{"formula": "monoclinic Cd4K2Cs2AsP3", "sg": "Cm, No. 8", "case": "at 2 GPa", "xc": "HSE06 hybrid DFT", "calculated band-gap energy [eV]": 1.0}
{"formula": "tetragonal Ga2CuLiSe4", "sg": "I-42m, No. 121", "xc": "DFT (PBEsol)", "remark": "without LO-TO splitting", "top zone-centre optical mode [cm-1]": 386}
{"formula": "triclinic SiGe2P3", "sg": "P-1, No. 2", "xc": "r2SCAN+rVV10", "remark": "doubtful: the gap is so narrow that the bands may be crossed or inverted", "calculated band-gap energy [eV]": 0.1}
{"formula": "orthorhombic RhV", "sg": "Cmcm, No. 63", "xc": "MACE-MPA-0 (machine-learned potential)", "V/N [Å³ per atom]": 14, "lab value": "RhV (P4/mmm): volume 13.58 Å³/atom (diffraction)"}
{"formula": "tetragonal GaAgCl4", "sg": "I-4, No. 82", "xc": "vdW-DF", "remark": "doubtful: it relaxed to a cell whose proportions differ from the given one's by over 8%", "calculated band-gap energy [eV]": 3.1}
{"formula": "tetragonal SiC", "sg": "P4_2/mnm, No. 136", "case": "+1.6% biaxial strain in the (001) plane", "xc": "r2SCAN meta-GGA", "V/N [Å³ per atom]": 11, "lab value": "unstrained SiC (R3m): volume 10.33 Å³/atom (diffraction)"}
{"formula": "Cs2CuInCl6", "sg": "Fm-3m", "xc": "r2SCAN meta-GGA", "remark": "doubtful: the gap is so narrow that the bands may be crossed or inverted", "calculated minimum direct band gap [eV]": 0.095}
{"formula": "monoclinic La3NOS2", "sg": "C2/m, No. 12", "xc": "r2SCAN meta-GGA", "εs": 18}